Computed values

## Cu4ClI3 (space group #8)
PBEsol results
minimum first-shell coordination distance d_min of Cl: 2.329 Å
maximum distance from Cl to its first-shell neighbors: 2.413 Å

## TiHfO4 (space group #65)
PBE0 results
theoretical band-gap energy: 4.37 eV
measured: TiHfO4 (orthorhombic, Pbcn): optical gap = 3.42 eV (nanostructure, nanocrystalline sputtered film, allowed indirect transition, optical transmission)

## nickel (Ni) (space group #139)
r2SCAN+rVV10 results
mean atomic volume: 10.5 Å3/atom
measured: Ni (Fm-3m): volume = 10.94 Å³/atom (293 K, diffraction)

## InScAl2S6 (space group #8)
r2SCAN results
mean atomic volume: 20.9 Å3/atom

## PbBi2HfO6 (space group #146)
LDA results
theoretical density: 9.982 g/cm^3
⟨d_NN⟩: 2.158 Å
lattice parameter a: 5.959 Å
c-axis length: 14.60 Å
average Hf-site bond length (6 nearest neighbors): 2.088 Å

## copper monochloride (CuCl) (space group #225)
CHGNet 0.3.0 (machine-learned potential) results
bulk modulus B_0: 58 GPa
measured: CuCl (zincblende, F-43m): bulk modulus = 39.33 GPa (single crystal, adiabatic, ultrasonic pulse)

## Cd2HfSnO6 (space group #12)
r2SCAN results
direction-averaged hole mass m_h (harmonic mean): 2.010 m_e

## cubic SrTiO3 (space group Pm-3m), +4.5% biaxial strain in the (001) plane
PBE results
theoretical band-gap energy: 1.65 eV
measured: unstrained SrTiO3 (Pm-3m): band gap = 3.24 eV (powder, diffuse reflectance)

## Sr4ZrSn3O12 (space group Pmmm), at 2 GPa
HSE03 results
theoretical band-gap energy: 3.67 eV

## Co2FeSi (space group #225)
MACE-MPA-0 (machine-learned potential) results
mean atomic volume: 11.1 Å3/atom

## WVO4 (space group Cmmm), spins alternating (110) planes
PBE results
mean atomic volume: 10.8 Å3/atom

## Hf3ZrO8 (space group #65)
r2SCAN results
lowest ω_opt(Γ) (< 0 if imaginary): -229.8 cm^-1

## YCd4BiO4 (space group P4/mmm)
r2SCAN results
mean atomic volume: 18.4 Å3/atom

## La7Co2Ag (space group #127)
PBE results
largest on-site spin moment: 0.000 μB

## Pb4SSe2Te (space group #25), -3% biaxial strain in the (001) plane
GFN1-xTB (tight binding) results
remark: doubtful: it relaxed to a cell whose proportions differ from the given one's by over 8%
mean atomic volume: 27.9 Å3/atom

## diantimony trisulfide (Sb2S3), two-dimensional crystal, +1.6% biaxial strain in its plane
revPBE+D3(BJ) results
valence band maximum below the vacuum level: 5.75 eV